Computed values

compound & space group & system & method & remark & result & expt. \\
\hline
SrMg11Ni & C2/m & neutral Ni vacancy, 52-atom cell & r²SCAN & - & density of electronic states g(E) within roughly 0.4 eV on either side of the Fermi level 0.509 states/eV per atom & - \\
rutile-type RuO2 & - & Br replacing O (Br_O), 1 out of 16 & GGA-PBEsol & - & energy of substitution 3.80 eV & - \\
NiIr2 & Pnma & neutral vacancy on the Ni sublattice (V_Ni), cell size N_atoms = 24 & r²SCAN & - & mean radial shift ⟨Δr⟩ of the defect's first neighbours (negative if inward) -0.026 Å; max. displacement of host atoms 0.049 Å & - \\
HgCdSn2Se4 & Pm & - & HSE06+D3 & - & mixing energy relative to SnHgSe2 and SnCdSe2 in the R3m structure 0.408 meV atom⁻¹ & - \\
Cu4Ag2Ni & R3m & - & EAM (force field) & - & G_VRH 29.63 GPa; E_VRH 81.97 GPa; C11 153.3 GPa; C12 89.25 GPa; C13 89.67 GPa; C33 224.4 GPa & - \\
Al2SnWO8 & Cm & neutral Al interstitial, 36-atom cell, from the pure elements & LDA & doubtful: it includes the strain energy of another functional's geometry & formation enthalpy -3.65 eV & - \\
CoAuIn2Sb2 & - & film, in (11-20) orientation,, ~9 Å thick, indexed on the ordered crystal's axes, outermost In replaced by Sn & HSE & - & density of electronic states g(E) within roughly 0.2 eV on either side of the Fermi level 0.447 states/eV per atom & - \\
HMnOCl & Cmc21 & Zn replacing Mn (Zn_Mn), 1 out of 8 & r²SCAN & - & cell spin magnetic moment 5 μB; maximum spin magnetic moment on a single atom 4.386 μB & - \\
(010)-oriented Sn5Sr surface & Immm & 6.9 Å thick film & r²SCAN & doubtful: the k-mesh, or the interpolation on it, may be too coarse & vacuum work function 4.02 eV & - \\
(100)-oriented Pt5Rh5Nb2 surface & C2/m & 15.6 Å thick film & r²SCAN & - & mean NN distance 2.683 Å; geometric slab thickness excluding atomic radii 15.37 Å; minimum interatomic distance 2.603 Å & - \\
Ta5Si3N & P63/mcm & neutral vacancy on the Ta sublattice (V_Ta) (17-fold site), cell size N_atoms = 36 & GAM & - & density of electronic states g(E) within roughly 0.4 eV on either side of the Fermi level 0.413 states/eV per atom & - \\
MoNbW4Ge4Si8 & Amm2 & - & LDA & doubtful: it includes the strain energy of another functional's geometry & enthalpy of formation -0.33 eV atom⁻¹ & - \\
SrCaPI & R3m & neutral P vacancy, 28-atom cell & MS1 & doubtful & calculated max. energy gap near EF 0.972 eV & - \\
MgSn2 & C2/m & (001) surface, 8.6 Å film & r²SCAN & - & specific surface energy 0.30 J m-2 & - \\
TaLaBa2O6 & R-3 & K replacing La (K_La), 1 out of 4 & mBEEF & doubtful: it includes the strain energy of another functional's geometry & energy of substitution 9.13 eV & - \\
NiSbAs & Pmn21 & - & LDA & - & enthalpy of formation -0.20 eV atom⁻¹ & - \\
Bi2Ag3Rb2Cs & R-3m & - & SCAN+rVV10 & - & enthalpy of formation -0.32 eV atom⁻¹ & - \\
Ni4PtPdCo8 & Pm & - & GGA-PBEsol & - & total magnetic moment per atom 1.18 μ_B/atom & - \\
AlGaInSb3 & P3m1 & Ge replacing In (Ge_In) (site 1 of 2), 1 out of 6 & GGA-PBEsol & doubtful & energy of substitution 0.64 eV & - \\
CrLaAs2 & - & film, in (11-20) orientation,, ~8 Å thick, indexed on the ordered crystal's axes, outermost La replaced by Y & LDA & - & density of electronic states g(E) within roughly 0.2 eV on either side of the Fermi level 0.563 states/eV per atom; spin polarisation of the electronic states near the Fermi level 3.79 %; maximum spin magnetic moment on a single atom 3.960 μB & - \\
Sn3P4 & R-3m & (11-20) surface, 10.2 Å film & AM05 & - & density of electronic states g(E) within roughly 0.2 eV on either side of the Fermi level 0.317 states/eV per atom & - \\
orthorhombic AgCNS & Pnnm & Mg replacing Ag (Mg_Ag), 1 out of 8 & HSE & doubtful & calculated max. energy gap near EF 1.230 eV & AgCNS (C2/c): band gap 3.4 eV (powder, nanostructure, diffuse reflectance) \\
CoRu5Nb4 & C2/m & - & GGA-PBEsol & - & elastic Debye temperature θD 411.7 K & - \\
MnRb4Br6 & R-3c & neutral vacancy on the Rb sublattice (V_Rb) (8-fold site), 44-site supercell, all Δμ = 0 relative to the elemental phases & r²SCAN+rVV10 & - & formation enthalpy 4.55 eV & - \\